Q: What does r2SCAN+rVV10 give for Sr5Sn2As6 in Pbam (T/K = 300)?
A: The lattice thermal conductivity (a) is 1.4 W/(m K), the lattice thermal conductivity (b) is 1.3 W/(m K) and the lattice thermal conductivity (c) is 2.9 W/(m K).

Task: estimate the r2SCAN result for AuRhS2 in R-3m (T/K = 300).
Answer: lattice thermal conductivity 28 W/(m K), isotopically pure lattice thermal conductivity 29 W/(m K), lattice thermal conductivity in 100 nm grains 13 W/(m K), lattice thermal diffusivity 15 mm²/s, isochoric heat capacity 1.91 MJ/(m³ K) and heat capacity weighted anharmonic linewidth percent of frequency 0.61

Q: What does r2SCAN give for α-iron tetraphosphide in P21/c (T/K = 300)?
A: The lattice thermal conductivity (a) is 38 W/(m K), the lattice thermal conductivity (b) is 30 W/(m K) and the lattice thermal conductivity (c) is 36 W/(m K).

Task: estimate the r2SCAN result for Ba5Ir2O9 in P321 (T/K = 600).
Answer: lattice thermal conductivity 1.1 W/(m K), isotopically pure lattice thermal conductivity 1.1 W/(m K), lattice thermal conductivity in 100 nm grains 0.99 W/(m K), lattice thermal diffusivity 0.46 mm²/s, isochoric heat capacity 2.38 MJ/(m³ K) and heat capacity weighted anharmonic linewidth percent of frequency 4.4

Task: estimate the r2SCAN result for Cu2SnS3 in Cc (at 300 K).
Answer: lattice thermal conductivity (a) 6.1 W/(m K), lattice thermal conductivity (b) 5.6 W/(m K) and lattice thermal conductivity (c) 6.1 W/(m K)
In experiments on Cu2SnS3 (Cc), the thermal conductivity is 2.38 W/(m K) (polycrystal, 94% dense, 323 K, less the electrons' part, laser flash).

Task: estimate the r2SCAN+U result for monoclinic FeAsO4 in P21/c (at 600 K).
Answer: lattice thermal conductivity (a) 2.4 W/(m K), lattice thermal conductivity (b) 2.0 W/(m K) and lattice thermal conductivity (c) 2.8 W/(m K)

Task: estimate the r2SCAN+rVV10 result for K2AgSb in Cmcm (at 300 K).
Answer: lattice thermal conductivity (a) 0.99 W/(m K), lattice thermal conductivity (b) 0.99 W/(m K) and lattice thermal conductivity (c) 1.3 W/(m K)

Task: estimate the r2SCAN+rVV10 result for BiAsSe in Pnma (at 600 K).
Answer: lattice thermal conductivity 1.2 W/(m K), isotopically pure lattice thermal conductivity 1.2 W/(m K), lattice thermal conductivity in 100 nm grains 0.98 W/(m K), lattice thermal diffusivity 0.76 mm²/s, isochoric heat capacity 1.55 MJ/(m³ K) and heat capacity weighted anharmonic linewidth percent of frequency 4.1

Task: estimate the r2SCAN+rVV10 result for Bi2OS2 in C2/m (T/K = 300).
Answer: lattice thermal conductivity (a) 1.1 W/(m K), lattice thermal conductivity (b) 4.5 W/(m K) and lattice thermal conductivity (c) 1.4 W/(m K)

Task: estimate the r2SCAN result for Ba3MgTa2O9 in P-3m1 (at 300 K).
Answer: lattice thermal conductivity 6.1 W/(m K), isotopically pure lattice thermal conductivity 6.1 W/(m K), lattice thermal conductivity in 100 nm grains 4.3 W/(m K), lattice thermal diffusivity 2.5 mm²/s, isochoric heat capacity 2.44 MJ/(m³ K) and heat capacity weighted anharmonic linewidth percent of frequency 1.6

Q: What does r2SCAN give for BiNiIO6 in P-31c (at 300 K)?
A: The lattice thermal conductivity is 4.8 W/(m K), the isotopically pure lattice thermal conductivity is 4.8 W/(m K), the lattice thermal conductivity in 100 nm grains is 3.5 W/(m K), the lattice thermal diffusivity is 1.9 mm²/s, the isochoric heat capacity is 2.48 MJ/(m³ K) and the heat capacity weighted anharmonic linewidth percent of frequency is 1.5.

Q: What does r2SCAN give for Sr2PbO4 in Pbam (at 600 K)?
A: The lattice thermal conductivity (a) is 2.9 W/(m K), the lattice thermal conductivity (b) is 3.0 W/(m K) and the lattice thermal conductivity (c) is 4.2 W/(m K).

Q: What does r2SCAN give for ScAlTeO6 in P-31c (T/K = 600)?
A: The lattice thermal conductivity (a) is 6.7 W/(m K), the lattice thermal conductivity (b) is 6.7 W/(m K) and the lattice thermal conductivity (c) is 5.0 W/(m K).

Q: What does r2SCAN+rVV10 give for Mn2VSe6 in C2/m (T/K = 300) (remark: metallic, and in good metals electrons carry most of the heat; the lattice part leaves out scattering by electrons, so may be too high)?
A: The lattice thermal conductivity is 5.4 W/(m K), the isotopically pure lattice thermal conductivity is 5.4 W/(m K), the lattice thermal conductivity in 100 nm grains is 3.6 W/(m K), the lattice thermal diffusivity is 2.9 mm²/s, the isochoric heat capacity is 1.83 MJ/(m³ K) and the heat capacity weighted anharmonic linewidth percent of frequency is 1.8.

Q: What does r2SCAN+rVV10 give for CaLaAsTe in R3m (T/K = 300)?
A: The lattice thermal conductivity (a) is 6.0 W/(m K), the lattice thermal conductivity (b) is 6.0 W/(m K) and the lattice thermal conductivity (c) is 4.6 W/(m K).

Q: What does r2SCAN give for Nd3BeCrS7 in P63 (T/K = 600)?
A: The lattice thermal conductivity (a) is 1.0 W/(m K), the lattice thermal conductivity (b) is 1.0 W/(m K) and the lattice thermal conductivity (c) is 2.0 W/(m K).

Task: estimate the r2SCAN+U result for V5O12 in C2 (at 300 K).
Answer: lattice thermal conductivity (a) 1.1 W/(m K), lattice thermal conductivity (b) 1.0 W/(m K) and lattice thermal conductivity (c) 1.6 W/(m K)

Task: estimate the r2SCAN result for boron subphosphide (B6P) in R-3m (T/K = 300).
Answer: lattice thermal conductivity (a) 210 W/(m K), lattice thermal conductivity (b) 210 W/(m K) and lattice thermal conductivity (c) 190 W/(m K)
When it is measured, the thermal conductivity is 38 W/(m K) (boron carbide type, polycrystal, 300 K) and the thermal conductivity is 0.38 W/(cm K) (polycrystal, 298 K, impure oligocrystalline sample).

Task: estimate the r2SCAN+rVV10 result for defect chalcopyrite CdGa2Te4 in I-4 (at 600 K).
Answer: lattice thermal conductivity 1.6 W/(m K), isotopically pure lattice thermal conductivity 1.6 W/(m K), lattice thermal conductivity in 100 nm grains 1.1 W/(m K), lattice thermal diffusivity 1.3 mm²/s, isochoric heat capacity 1.28 MJ/(m³ K) and heat capacity weighted anharmonic linewidth percent of frequency 2.5

Q: What does r2SCAN+U give for infinite-layer SrFeO2 in P4/mmm (at 300 K)?
A: The lattice thermal conductivity is 7.5 W/(m K), the isotopically pure lattice thermal conductivity is 7.5 W/(m K), the lattice thermal conductivity in 100 nm grains is 5.7 W/(m K), the lattice thermal diffusivity is 2.9 mm²/s, the isochoric heat capacity is 2.56 MJ/(m³ K) and the heat capacity weighted anharmonic linewidth percent of frequency is 2.9.

Q: What does r2SCAN give for Li2CoGeS4 in Pc (T/K = 300)?
A: The lattice thermal conductivity (a) is 11 W/(m K), the lattice thermal conductivity (b) is 9.6 W/(m K) and the lattice thermal conductivity (c) is 9.7 W/(m K).

Q: What does r2SCAN give for 2H-LiNbS2 in P63/mmc (at 600 K)?
A: The lattice thermal conductivity (a) is 8.6 W/(m K), the lattice thermal conductivity (b) is 8.6 W/(m K) and the lattice thermal conductivity (c) is 1.3 W/(m K).

Q: What does r2SCAN give for monocelsian (barium aluminum silicate) (T/K = 300)?
A: The lattice thermal conductivity (a) is 2.2 W/(m K), the lattice thermal conductivity (b) is 1.6 W/(m K) and the lattice thermal conductivity (c) is 2.0 W/(m K).
Experimentally, it has a thermal conductivity of 3.25 W/(m K) (celsian, 298 K).

Task: estimate the r2SCAN result for Zn2PdO4 in P4122 (T/K = 600).
Answer: lattice thermal conductivity 8.4 W/(m K), isotopically pure lattice thermal conductivity 8.4 W/(m K), lattice thermal conductivity in 100 nm grains 4.3 W/(m K), lattice thermal diffusivity 2.4 mm²/s, isochoric heat capacity 3.52 MJ/(m³ K) and heat capacity weighted anharmonic linewidth percent of frequency 3.2

Q: What does r2SCAN give for CaAl2As2O7 in R32 (T/K = 300)?
A: The lattice thermal conductivity (a) is 6.3 W/(m K), the lattice thermal conductivity (b) is 6.3 W/(m K) and the lattice thermal conductivity (c) is 4.6 W/(m K).

Q: What does r2SCAN+rVV10 give for IrSF in R3m (T/K = 600)?
A: The lattice thermal conductivity is 14 W/(m K), the isotopically pure lattice thermal conductivity is 14 W/(m K), the lattice thermal conductivity in 100 nm grains is 8.5 W/(m K), the lattice thermal diffusivity is 5.4 mm²/s, the isochoric heat capacity is 2.53 MJ/(m³ K) and the heat capacity weighted anharmonic linewidth percent of frequency is 3.4.

Task: estimate the r2SCAN+rVV10 result for YSb3S6 in P21/m (T/K = 300).
Answer: lattice thermal conductivity (a) 0.97 W/(m K), lattice thermal conductivity (b) 3.1 W/(m K) and lattice thermal conductivity (c) 0.85 W/(m K)

Task: estimate the r2SCAN+rVV10 result for Ga4Sb3As in I-42m (T/K = 300).
Answer: lattice thermal conductivity (a) 23 W/(m K), lattice thermal conductivity (b) 23 W/(m K) and lattice thermal conductivity (c) 20 W/(m K)
In the lab, GaAs0.25Sb0.75 (alloy, F-43m) shows a thermal conductivity of 0.058 W/(cm K) (ceramic, 300 K, total, hot pressed).

Task: estimate the r2SCAN result for potassium bismuth double tungstate (KBiW2O8) in C2/c (T/K = 600).
Answer: lattice thermal conductivity 1.1 W/(m K), isotopically pure lattice thermal conductivity 1.1 W/(m K), lattice thermal conductivity in 100 nm grains 1.1 W/(m K), lattice thermal diffusivity 0.40 mm²/s, isochoric heat capacity 2.77 MJ/(m³ K) and heat capacity weighted anharmonic linewidth percent of frequency 7.3

Task: estimate the r2SCAN result for Ca3GaAs3 in Pnma (T/K = 300).
Answer: lattice thermal conductivity 2.0 W/(m K), isotopically pure lattice thermal conductivity 2.0 W/(m K), lattice thermal conductivity in 100 nm grains 1.6 W/(m K), lattice thermal diffusivity 1.2 mm²/s, isochoric heat capacity 1.60 MJ/(m³ K) and heat capacity weighted anharmonic linewidth percent of frequency 1.5

Q: What does r2SCAN give for RbZnBP2O8 in P-1 (T/K = 300)?
A: The lattice thermal conductivity is 1.3 W/(m K), the isotopically pure lattice thermal conductivity is 1.4 W/(m K), the lattice thermal conductivity in 100 nm grains is 1.2 W/(m K), the lattice thermal diffusivity is 0.71 mm²/s, the isochoric heat capacity is 1.90 MJ/(m³ K) and the heat capacity weighted anharmonic linewidth percent of frequency is 3.3.

Task: estimate the r2SCAN+U result for NiMnO2F2 in P2/c (at 600 K).
Answer: lattice thermal conductivity 7.2 W/(m K), isotopically pure lattice thermal conductivity 7.2 W/(m K), lattice thermal conductivity in 100 nm grains 5.6 W/(m K), lattice thermal diffusivity 1.9 mm²/s, isochoric heat capacity 3.80 MJ/(m³ K) and heat capacity weighted anharmonic linewidth percent of frequency 2.1